Relaxed structures from a DFT study of Cu on Zn's site in ZnS (F-43m)

They can include metastable forms and reference structures, such as a clean host or a free molecule. Learned potentials proposed many of the starting structures, and made any amorphous part.

A periodic cell (CuS27Zn26, charge -1), relaxed in r2SCAN with forces of up to 0.12 eV/Å left:
54
Lattice="-8.0852 0 8.0852 0 8.0852 8.0852 -8.0852 8.0852 0" pbc="T T T"
S -4.043 4.042 4.044
S -6.735 6.735 4.036
S -9.434 9.431 4.039
Zn -5.394 5.399 5.394
Zn -8.085 8.087 5.379
Zn -10.778 10.782 5.394
S -6.734 4.032 6.737
S -9.433 6.735 6.739
S -4.035 6.734 6.738
S -12.133 9.431 6.736
S -6.737 9.43 6.737
S -9.433 12.131 6.738
Cu -8.084 0.019 8.084
Zn -8.084 5.383 8.084
Zn -10.791 8.089 8.086
Zn -5.38 8.088 8.085
Zn -13.5 10.759 8.117
Zn -8.084 10.794 8.085
Zn -10.753 13.507 8.117
S -9.433 4.035 9.435
S -12.134 6.734 9.433
S -6.738 6.734 9.434
S -14.849 9.407 9.406
S -9.432 9.431 9.433
S -4.037 9.431 9.437
S -12.126 12.126 9.429
S -6.736 12.132 9.433
S -9.406 14.847 9.409
Zn -10.777 5.399 10.777
Zn -13.502 8.124 10.752
Zn -8.086 8.089 10.791
Zn -16.14 10.758 10.754
Zn -10.788 10.789 10.788
Zn -5.394 10.782 10.778
Zn -13.47 13.471 10.785
Zn -8.116 13.506 10.754
Zn -10.753 16.144 10.754
S -9.431 6.734 12.135
S -12.127 9.424 12.131
S -6.734 9.43 12.135
S -14.828 12.126 12.127
S -9.428 12.125 12.129
S -12.126 14.823 12.126
Zn -10.752 8.122 13.503
Zn -13.468 10.791 13.468
Zn -8.118 10.757 13.502
Zn -16.139 13.506 13.503
Zn -10.785 13.472 13.469
Zn -13.499 16.143 13.499
S -12.124 12.124 14.829
S -14.845 14.849 14.848
S -9.405 9.405 14.852
Zn -10.753 10.757 16.141
Zn -13.501 13.505 16.137

A periodic cell (CuS27Zn26, charge +1, atomic moments summing to 1.6 μB), relaxed in r2SCAN:
54
Lattice="-8.0852 0 8.0852 0 8.0852 8.0852 -8.0852 8.0852 0" pbc="T T T"
Zn -2.694 0.016 2.694
Zn -5.392 2.709 2.693
Zn -8.084 5.413 2.693
Zn -8.084 10.769 2.687
S -4.041 4.039 4.046
S -6.733 6.733 4.049
S -9.427 9.43 4.047
Zn -5.391 0.016 5.389
Zn -2.692 2.709 5.393
Zn -10.776 5.392 5.394
Zn -5.392 5.388 5.394
Zn -8.082 8.086 5.397
Zn -5.392 10.785 5.392
S -6.741 4.022 6.742
S -9.431 6.73 6.74
S -4.045 6.736 6.737
S -12.124 9.43 6.742
S -6.739 9.435 6.739
S -9.428 12.138 6.742
Cu -8.086 0.019 8.084
Zn -13.479 5.414 8.088
Zn -8.085 5.389 8.084
Zn -2.688 5.417 8.08
Zn -10.774 8.088 8.089
Zn -5.397 8.088 8.083
Zn -13.484 10.769 8.085
Zn -8.083 10.791 8.086
S -9.427 4.023 9.429
S -12.12 6.732 9.436
S -6.74 6.731 9.432
S -14.833 9.373 9.423
S -9.429 9.436 9.431
S -4.044 9.43 9.43
S -12.124 12.126 9.431
S -6.739 12.138 9.432
S -9.405 14.862 9.412
Zn -10.777 5.387 10.778
Zn -5.395 5.393 10.775
Zn -13.468 8.087 10.787
Zn -8.088 8.089 10.774
Zn -10.779 10.782 10.779
S -9.432 6.734 12.125
S -12.129 9.433 12.129
S -6.74 9.431 12.126
S -14.825 12.127 12.13
S -9.433 12.126 12.124
S -12.127 14.818 12.127
Zn -8.088 5.416 13.481
Zn -10.783 8.092 13.47
Zn -8.093 10.769 13.481
S -9.421 9.379 14.835
S -12.13 12.126 14.825
S -14.843 14.862 14.851
Zn -10.773 10.769 16.165

A periodic cell (CuS27Zn26, atomic moments summing to 0.8 μB), relaxed in r2SCAN with forces of up to 0.13 eV/Å left:
54
Lattice="-8.0852 0 8.0852 0 8.0852 8.0852 -8.0852 8.0852 0" pbc="T T T"
Zn -2.667 0 2.668
Zn -5.389 2.692 2.696
Zn -8.087 5.402 2.685
S -4.042 4.032 4.043
S -6.734 6.734 4.039
S -9.429 9.429 4.034
Zn -8.103 2.694 5.408
Zn -2.698 2.692 5.39
Zn -10.781 5.395 5.389
Zn -5.387 5.398 5.389
Zn -8.083 8.088 5.385
S -6.735 4.04 6.737
S -9.432 6.737 6.737
S -4.035 6.735 6.736
S -12.138 9.427 6.743
S -6.734 9.43 6.735
S -9.434 12.117 6.736
Cu -8.083 0.007 8.086
Zn -10.761 2.693 8.066
Zn -5.409 2.695 8.103
Zn -13.487 5.404 8.084
Zn -8.086 5.391 8.086
Zn -10.786 8.086 8.087
Zn -5.384 8.088 8.082
Zn -8.086 10.78 8.086
Zn -10.767 13.488 8.088
S -9.434 4.039 9.435
S -12.133 6.736 9.438
S -6.735 6.737 9.432
S -14.847 9.411 9.411
S -9.437 9.429 9.437
S -4.03 9.428 9.43
S -12.126 12.131 9.432
S -6.735 12.117 9.435
S -9.391 14.824 9.395
Zn -8.067 2.696 10.764
Zn -10.782 5.398 10.781
Zn -5.388 5.396 10.781
Zn -13.495 8.114 10.764
Zn -8.087 8.086 10.784
Zn -10.785 10.788 10.786
S -9.436 6.736 12.133
S -12.126 9.428 12.127
S -6.741 9.428 12.137
S -14.822 12.131 12.13
S -9.43 12.132 12.129
S -12.127 14.835 12.129
Zn -8.083 5.402 13.485
Zn -10.761 8.116 13.493
Zn -5.419 8.085 13.502
Zn -13.468 10.786 13.47
S -9.405 9.408 14.848
S -12.127 12.132 14.826
S -14.863 14.823 14.861

A periodic cell (CuS64Zn63, charge -1), relaxed in r2SCAN:
128
Lattice="-10.7802 0 10.7802 0 10.7802 10.7802 -10.7802 10.7802 0" pbc="T T T"
S -4.042 4.042 4.043
S -6.738 6.738 4.043
S -9.431 9.431 4.037
S -12.13 12.129 4.039
Zn -5.391 5.392 5.39
Zn -8.093 8.095 5.383
Zn -10.781 10.781 5.372
Zn -13.469 13.47 5.383
S -6.738 4.042 6.739
S -9.433 6.734 6.736
S -4.042 6.737 6.739
S -12.127 9.433 6.737
S -6.735 9.432 6.735
S -14.825 12.126 6.736
S -9.434 12.125 6.737
S -12.127 14.825 6.736
Zn -8.093 5.385 8.093
Zn -10.782 8.083 8.082
Zn -5.383 8.095 8.093
Zn -13.479 10.78 8.082
Zn -8.082 10.783 8.082
Zn -16.178 13.47 8.092
Zn -10.779 13.48 8.082
Zn -13.468 16.179 8.092
S -9.431 4.036 9.432
S -12.127 6.735 9.435
S -6.735 6.735 9.433
S -14.825 9.433 9.434
S -9.432 9.431 9.433
S -4.037 9.431 9.432
S -17.522 12.129 9.431
S -12.128 12.127 9.433
S -6.737 12.125 9.435
S -14.825 14.825 9.434
S -9.434 14.823 9.434
S -12.13 17.522 9.431
Cu -10.781 0.016 10.779
Zn -10.78 5.374 10.78
Zn -13.479 8.083 10.779
Zn -8.082 8.083 10.782
Zn -16.189 10.782 10.78
Zn -10.781 10.781 10.78
Zn -5.373 10.781 10.781
Zn -18.895 13.447 10.807
Zn -13.478 13.48 10.782
Zn -8.082 13.48 10.779
Zn -16.171 16.172 10.79
Zn -10.78 16.191 10.78
Zn -13.445 18.898 10.807
S -12.129 4.038 12.13
S -14.825 6.734 12.128
S -9.434 6.735 12.127
S -17.524 9.43 12.129
S -12.128 9.431 12.129
S -6.736 9.432 12.128
S -20.23 12.111 12.111
S -14.824 12.125 12.127
S -9.433 12.127 12.128
S -4.039 12.128 12.13
S -17.518 14.822 12.128
S -12.126 14.824 12.127
S -6.735 14.825 12.128
S -14.822 17.518 12.127
S -9.431 17.522 12.13
S -12.11 20.231 12.11
Zn -18.896 10.809 13.445
Zn -21.535 13.446 13.445
Zn -10.807 18.897 13.445
Zn -13.445 21.535 13.445
Zn -13.468 5.384 13.468
Zn -16.178 8.094 13.468
Zn -10.779 8.083 13.479
Zn -13.479 10.782 13.479
Zn -8.083 10.779 13.479
Zn -16.177 13.477 13.477
Zn -10.782 13.48 13.478
Zn -5.383 13.47 13.468
Zn -18.865 16.166 13.477
Zn -13.477 16.178 13.477
Zn -8.093 16.179 13.468
Zn -16.165 18.865 13.477
S -12.127 6.734 14.826
S -14.826 9.432 14.826
S -9.434 9.433 14.825
S -17.519 12.126 14.823
S -12.126 12.125 14.825
S -6.735 12.126 14.825
S -20.214 14.821 14.822
S -14.823 14.821 14.823
S -9.433 14.824 14.826
S -17.517 17.516 14.824
S -12.128 17.517 14.823
S -14.822 20.213 14.823
Zn -13.468 8.094 16.178
Zn -16.17 10.792 16.171
Zn -10.781 10.782 16.189
Zn -18.865 13.477 16.164
Zn -13.477 13.477 16.177
Zn -8.092 13.469 16.178
Zn -21.55 16.171 16.17
Zn -16.171 16.17 16.171
Zn -10.79 16.172 16.171
Zn -18.864 18.864 16.176
Zn -13.477 18.865 16.165
Zn -16.171 21.552 16.17
S -12.129 9.43 17.523
S -14.822 12.125 17.52
S -9.43 12.129 17.523
S -17.518 14.821 17.519
S -12.127 14.822 17.519
S -20.214 17.518 17.519
S -14.823 17.516 17.518
S -17.518 20.212 17.518
Zn -13.445 10.808 18.896
Zn -10.807 13.447 18.895
Zn -16.164 13.477 18.864
Zn -18.864 16.178 18.864
Zn -13.477 16.165 18.865
Zn -21.534 18.898 18.897
Zn -16.176 18.865 18.864
Zn -18.896 21.535 18.896
S -12.11 12.111 20.23
S -14.822 14.821 20.215
S -17.518 17.517 20.214
S -20.231 20.232 20.232
Zn -13.445 13.446 21.535
Zn -18.897 18.897 21.534
Zn -16.17 16.171 21.55

A periodic cell (CuS64Zn63, atomic moments summing to 0.8 μB), relaxed in r2SCAN:
128
Lattice="-10.7802 0 10.7802 0 10.7802 10.7802 -10.7802 10.7802 0" pbc="T T T"
Zn -5.391 5.396 0.006
Zn -8.093 8.09 0.003
Zn -5.383 2.695 2.691
Zn -8.084 5.392 2.696
Zn -10.774 8.087 2.693
Zn -5.396 8.092 2.695
Zn -13.437 10.778 2.658
S -4.041 4.042 4.042
S -6.737 6.735 4.044
S -9.43 9.436 4.04
S -12.118 12.124 4.036
Zn -5.39 0.005 5.39
Zn -8.089 2.696 5.396
Zn -2.692 2.695 5.384
Zn -10.774 5.396 5.389
Zn -5.391 5.393 5.39
Zn -0.007 5.396 5.391
Zn -13.471 8.089 5.392
Zn -8.086 8.092 5.386
Zn -2.696 8.091 5.394
Zn -10.775 10.781 5.39
Zn -5.39 10.779 5.39
S -6.739 4.042 6.739
S -9.428 6.74 6.738
S -4.043 6.735 6.737
S -12.125 9.434 6.741
S -6.738 9.43 6.739
S -14.821 12.127 6.74
S -9.43 12.129 6.738
S -12.129 14.819 6.738
Zn -5.397 2.695 8.089
Zn -13.477 5.393 8.084
Zn -8.089 5.391 8.089
Zn -2.697 5.392 8.084
Zn -16.168 8.09 8.09
Zn -10.777 8.087 8.086
Zn -5.385 8.092 8.085
Zn -0.006 8.087 8.087
Zn -13.473 10.783 8.088
Zn -8.084 10.782 8.083
Zn -10.779 13.476 8.085
Zn -8.087 16.171 8.086
S -9.437 4.041 9.437
S -12.13 6.74 9.431
S -6.737 6.74 9.428
S -14.82 9.434 9.436
S -9.432 9.434 9.432
S -4.038 9.436 9.431
S -17.528 12.124 9.442
S -12.126 12.128 9.434
S -6.737 12.129 9.43
S -14.823 14.818 9.432
S -9.433 14.82 9.434
S -12.13 17.509 9.431
Cu -10.78 0.015 10.781
Zn -13.459 2.696 10.763
Zn -8.101 2.695 10.798
Zn -10.78 5.397 10.779
Zn -5.389 5.396 10.774
Zn -13.475 8.087 10.783
Zn -8.087 8.087 10.777
Zn -2.687 8.091 10.776
Zn -16.173 10.781 10.785
Zn -10.78 10.782 10.78
Zn -5.389 10.781 10.775
Zn -13.476 13.476 10.781
Zn -8.085 13.476 10.779
Zn -10.78 16.173 10.78
S -12.123 4.043 12.124
S -14.823 6.74 12.133
S -9.431 6.74 12.13
S -17.523 9.434 12.129
S -12.128 9.434 12.129
S -6.741 9.434 12.125
S -20.228 12.119 12.123
S -14.824 12.128 12.13
S -9.434 12.128 12.127
S -4.033 12.123 12.118
S -17.513 14.828 12.127
S -12.127 14.82 12.127
S -6.737 14.819 12.129
S -14.82 17.52 12.129
S -9.431 17.509 12.13
S -12.073 20.199 12.082
Zn -10.765 2.7 13.466
Zn -13.472 5.391 13.472
Zn -8.085 5.393 13.476
Zn -10.783 8.087 13.474
Zn -5.393 8.089 13.47
Zn -18.879 10.804 13.463
Zn -13.477 10.783 13.477
Zn -8.089 10.783 13.473
Zn -16.174 13.477 13.478
Zn -10.782 13.476 13.476
Zn -13.474 16.17 13.474
S -12.132 6.739 14.823
S -14.822 9.43 14.822
S -9.436 9.434 14.82
S -17.514 12.125 14.827
S -12.13 12.128 14.823
S -6.739 12.127 14.821
S -20.213 14.83 14.83
S -14.822 14.823 14.822
S -9.431 14.819 14.823
S -17.515 17.522 14.826
S -12.129 17.517 14.822
S -14.808 20.217 14.808
Zn -8.09 8.089 16.167
Zn -10.785 10.782 16.172
Zn -18.863 13.477 16.168
Zn -13.478 13.477 16.173
Zn -16.171 16.17 16.17
S -12.129 9.434 17.52
S -14.826 12.125 17.515
S -9.441 12.125 17.526
S -17.518 14.824 17.519
S -12.128 14.83 17.511
S -20.212 17.518 17.519
S -14.825 17.521 17.516
S -17.532 20.216 17.532
Zn -13.461 10.803 18.877
Zn -8.124 10.777 18.901
Zn -16.167 13.477 18.863
Zn -10.798 13.479 18.875
S -12.113 12.119 20.22
S -14.827 14.828 20.214
S -17.52 17.519 20.212
S -20.267 20.199 20.259

A periodic cell (CuS27Zn26, charge -1), relaxed in HSE06:
54
Lattice="-8.0852 0 8.0852 0 8.0852 8.0852 -8.0852 8.0852 0" pbc="T T T"
S -4.04 4.041 4.043
S -6.738 6.732 4.042
S -9.435 9.433 4.04
Zn -5.391 5.398 5.392
Zn -8.085 8.091 5.379
Zn -10.777 10.784 5.392
S -6.735 4.041 6.736
S -9.431 6.733 6.736
S -4.039 6.732 6.739
S -12.128 9.432 6.736
S -6.736 9.431 6.739
S -9.433 12.129 6.737
Cu -8.082 0.016 8.084
Zn -8.087 5.383 8.086
Zn -10.789 8.088 8.084
Zn -5.379 8.09 8.085
Zn -13.501 10.761 8.11
Zn -8.086 10.794 8.086
Zn -10.757 13.503 8.114
S -9.436 4.036 9.437
S -12.128 6.735 9.435
S -6.735 6.734 9.433
S -14.833 9.421 9.423
S -9.433 9.43 9.436
S -4.038 9.433 9.436
S -12.129 12.123 9.428
S -6.735 12.127 9.435
S -9.422 14.833 9.423
Zn -10.778 5.399 10.778
Zn -13.5 8.116 10.757
Zn -8.085 8.088 10.79
Zn -16.143 10.762 10.757
Zn -10.787 10.793 10.789
Zn -5.392 10.783 10.778
Zn -13.469 13.472 10.786
Zn -8.112 13.503 10.755
Zn -10.758 16.147 10.757
S -9.435 6.735 12.132
S -12.126 9.424 12.126
S -6.735 9.433 12.13
S -14.825 12.124 12.129
S -9.423 12.124 12.13
S -12.128 14.824 12.13
Zn -10.758 8.118 13.501
Zn -13.466 10.789 13.467
Zn -8.112 10.76 13.501
Zn -16.144 13.504 13.497
Zn -10.786 13.47 13.469
Zn -13.499 16.149 13.498
S -9.419 9.418 14.837
S -12.128 12.126 14.829
S -14.831 14.83 14.832
Zn -10.757 10.761 16.141
Zn -13.498 13.504 16.145

A periodic cell (CuS27Zn26, net moment 1 μB), relaxed in HSE06 with forces of up to 0.12 eV/Å left:
54
Lattice="-8.0852 0 8.0852 0 8.0852 8.0852 -8.0852 8.0852 0" pbc="T T T"
Zn -5.394 5.393 0.016
Zn -8.071 5.391 2.693
Zn -2.7 5.396 2.701
Zn -10.746 8.082 2.664
S -4.046 4.027 4.042
S -6.733 6.734 4.041
S -9.428 9.425 4.033
Zn -5.426 0.004 5.424
Zn -8.096 2.7 5.405
Zn -2.698 2.688 5.386
Zn -10.781 5.397 5.387
Zn -5.381 5.4 5.388
Zn -0.018 5.387 5.387
Zn -8.083 8.086 5.386
S -6.732 4.049 6.731
S -9.432 6.734 6.736
S -4.032 6.742 6.738
S -12.136 9.429 6.742
S -6.732 9.428 6.734
S -9.433 12.11 6.74
Zn -10.765 2.703 8.071
Zn -5.405 2.701 8.092
Zn -8.085 5.391 8.084
Zn -2.693 5.39 8.074
Cu -16.16 8.088 8.089
Zn -10.784 8.086 8.085
Zn -5.386 8.087 8.085
Zn -8.085 10.772 8.087
S -9.437 4.046 9.437
S -12.13 6.738 9.44
S -6.736 6.734 9.434
S -14.831 9.433 9.434
S -9.44 9.428 9.439
S -4.022 9.424 9.425
S -12.127 12.129 9.431
S -6.735 12.111 9.437
S -9.37 14.811 9.373
Zn -8.077 2.707 10.774
Zn -5.385 5.401 10.782
Zn -13.486 8.107 10.773
Zn -8.085 8.089 10.782
Zn -10.781 10.791 10.785
Zn -5.384 10.766 10.778
S -9.436 6.741 12.13
S -12.127 9.435 12.124
S -6.742 9.43 12.139
S -14.817 12.135 12.131
S -9.423 12.134 12.128
S -12.129 14.847 12.135
Zn -10.77 8.112 13.483
Zn -13.469 10.787 13.473
S -9.42 9.421 14.834
S -12.131 12.139 14.827
S -14.885 14.805 14.875

A periodic cell (CuS27Zn26, charge +1, net moment 2 μB), relaxed in HSE06:
54
Lattice="-8.0852 0 8.0852 0 8.0852 8.0852 -8.0852 8.0852 0" pbc="T T T"
Zn -2.712 0.042 2.713
Zn -5.4 2.725 2.685
Zn -8.08 5.421 2.7
Zn -2.682 5.368 2.688
Zn -5.358 8.057 2.726
Zn -8.087 10.763 2.698
S -4.042 4.033 4.044
S -6.728 6.726 4.064
S -9.434 9.43 4.061
Zn -5.372 0.041 5.372
Zn -2.683 2.727 5.401
Zn -10.774 5.396 5.396
Zn -5.398 5.368 5.403
Zn -8.081 8.086 5.401
Zn -2.725 8.068 5.359
Zn -5.395 10.786 5.395
S -9.43 6.731 6.742
S -4.058 6.73 6.732
S -12.11 9.43 6.735
S -6.738 9.432 6.74
S -6.752 4.002 6.75
S -9.418 12.152 6.751
Cu -8.085 0.052 8.086
Zn -13.472 5.42 8.091
Zn -8.085 5.39 8.084
Zn -2.695 5.424 8.08
Zn -10.771 8.088 8.09
Zn -5.4 8.088 8.082
Zn -13.473 10.763 8.083
Zn -8.083 10.788 8.086
Zn -2.699 10.766 8.079
S -9.419 4.005 9.419
S -12.106 6.724 9.441
S -6.741 6.732 9.43
S -14.811 9.345 9.444
S -9.43 9.433 9.431
S -4.056 9.431 9.435
S -12.126 12.126 9.43
S -6.747 12.152 9.424
S -9.422 14.881 9.432
Zn -5.397 5.396 10.772
Zn -8.088 8.089 10.771
Zn -10.776 10.785 10.776
S -9.437 6.729 12.112
S -12.131 9.441 12.126
S -6.734 9.432 12.114
S -14.825 12.125 12.128
S -9.432 12.129 12.124
S -12.127 14.814 12.127
Zn -8.088 5.423 13.474
Zn -8.093 10.765 13.47
S -9.447 9.36 14.808
S -12.13 12.129 14.825
S -14.824 14.882 14.834

A periodic cell (CuS27Zn26, charge -1), relaxed in DD-RSH-CAM:
54
Lattice="-8.0852 0 8.0852 0 8.0852 8.0852 -8.0852 8.0852 0" pbc="T T T"
Zn -5.392 2.698 2.693
S -4.041 4.041 4.043
S -6.737 6.732 4.043
S -9.436 9.435 4.041
Zn -2.693 2.699 5.392
Zn -5.391 5.397 5.391
Zn -8.085 8.09 5.379
S -6.734 4.043 6.735
S -9.431 6.734 6.736
S -4.04 6.732 6.738
S -12.127 9.434 6.735
S -6.736 9.432 6.739
S -9.434 12.129 6.736
Cu -8.082 0.015 8.084
Zn -8.086 5.381 8.086
Zn -10.789 8.088 8.084
Zn -5.378 8.09 8.086
Zn -13.498 10.762 8.108
Zn -8.086 10.794 8.086
Zn -10.758 13.5 8.112
S -9.437 4.038 9.438
S -12.128 6.735 9.436
S -6.735 6.735 9.432
S -14.826 9.43 9.43
S -9.433 9.431 9.436
S -4.04 9.435 9.437
S -12.129 12.124 9.427
S -6.734 12.127 9.436
S -9.43 14.826 9.431
Zn -10.778 5.398 10.779
Zn -13.499 8.114 10.759
Zn -8.085 8.087 10.791
Zn -16.145 10.763 10.759
Zn -10.786 10.792 10.788
Zn -13.469 13.471 10.786
Zn -8.11 13.501 10.757
Zn -10.76 16.149 10.759
S -9.436 6.735 12.131
S -12.126 9.423 12.126
S -6.734 9.435 12.129
S -14.826 12.125 12.129
S -9.422 12.125 12.13
S -12.128 14.825 12.13
Zn -10.759 8.115 13.499
Zn -13.466 10.788 13.468
Zn -8.11 10.761 13.5
Zn -16.146 13.501 13.495
Zn -10.786 13.469 13.469
Zn -13.497 16.151 13.496
S -9.426 9.426 14.83
S -12.128 12.126 14.83
S -14.823 14.823 14.823
Zn -10.758 10.762 16.144
Zn -13.496 13.501 16.147

A periodic cell (CuS27Zn26, net moment 1 μB), relaxed in DD-RSH-CAM:
54
Lattice="-8.0852 0 8.0852 0 8.0852 8.0852 -8.0852 8.0852 0" pbc="T T T"
Zn -5.393 5.39 0.011
Zn -8.075 5.389 2.693
Zn -2.702 5.394 2.703
S -4.045 4.027 4.042
S -6.735 6.733 4.043
S -9.432 9.424 4.035
Zn -8.085 2.706 5.392
Zn -10.783 5.4 5.385
Zn -5.379 5.398 5.387
Zn -0.013 5.384 5.387
Zn -8.085 8.087 5.387
Zn -10.783 10.771 5.386
S -6.732 4.052 6.731
S -9.433 6.735 6.735
S -4.034 6.741 6.741
S -12.133 9.428 6.739
S -6.733 9.428 6.735
S -9.435 12.111 6.739
Zn -10.78 2.71 8.082
Zn -5.391 2.708 8.082
Zn -8.085 5.396 8.084
Zn -2.694 5.386 8.079
Zn -10.783 8.086 8.083
Zn -5.387 8.087 8.087
Zn -8.085 10.774 8.087
Cu -8.076 16.156 8.088
S -9.436 4.05 9.437
S -12.128 6.737 9.437
S -6.736 6.735 9.434
S -9.439 9.428 9.438
S -4.025 9.423 9.428
S -14.82 9.451 9.443
S -12.13 12.128 9.434
S -6.734 12.112 9.438
S -9.401 14.812 9.403
Zn -8.088 2.713 10.787
Zn -5.382 5.403 10.784
Zn -13.479 8.096 10.78
Zn -8.084 8.089 10.781
Zn -10.778 10.792 10.782
Zn -5.384 10.765 10.779
Zn -10.763 16.161 10.766
S -9.434 6.74 12.129
S -12.127 9.439 12.124
S -6.738 9.429 12.136
S -14.815 12.134 12.128
S -9.426 12.133 12.13
S -12.129 14.838 12.134
Zn -10.778 8.1 13.476
Zn -13.473 10.788 13.476
Zn -13.493 16.168 13.493
S -9.432 9.44 14.824
S -12.128 12.137 14.823
S -14.853 14.806 14.846

A periodic cell (CuS27Zn26, charge +1, net moment 2 μB), relaxed in DD-RSH-CAM:
54
Lattice="-8.0852 0 8.0852 0 8.0852 8.0852 -8.0852 8.0852 0" pbc="T T T"
Zn -2.709 0.027 2.71
Zn -5.401 2.723 2.684
Zn -8.093 5.417 2.697
Zn -5.369 8.069 2.715
Zn -8.077 10.768 2.695
S -4.042 4.035 4.045
S -6.732 6.727 4.057
S -9.434 9.433 4.056
Zn -5.375 0.026 5.376
Zn -2.682 2.723 5.402
Zn -10.778 5.395 5.392
Zn -5.398 5.376 5.401
Zn -8.084 8.089 5.395
Zn -2.715 8.072 5.369
S -6.746 4.009 6.746
S -9.43 6.73 6.741
S -4.053 6.728 6.735
S -12.115 9.433 6.735
S -6.738 9.431 6.739
S -9.42 12.151 6.75
Cu -8.083 0.025 8.088
Zn -13.474 5.416 8.077
Zn -8.085 5.388 8.084
Zn -2.695 5.418 8.094
Zn -10.776 8.091 8.087
Zn -5.394 8.09 8.084
Zn -13.474 10.768 8.094
Zn -8.084 10.793 8.085
Zn -2.697 10.771 8.076
S -9.423 4.011 9.424
S -12.113 6.725 9.437
S -6.74 6.73 9.431
S -14.806 9.384 9.449
S -9.43 9.432 9.432
S -4.054 9.433 9.436
S -12.127 12.123 9.43
S -6.747 12.151 9.424
S -9.44 14.854 9.445
Zn -10.769 5.375 10.773
Zn -5.392 5.394 10.777
Zn -8.086 8.091 10.777
Zn -10.779 10.788 10.778
S -9.434 6.727 12.117
S -12.129 9.434 12.128
S -6.734 9.434 12.117
S -14.826 12.123 12.127
S -9.431 12.124 12.127
S -12.127 14.816 12.127
Zn -8.075 5.417 13.475
Zn -13.477 10.79 13.477
Zn -8.096 10.771 13.472
S -9.452 9.393 14.804
S -12.127 12.124 14.826
S -14.81 14.855 14.815
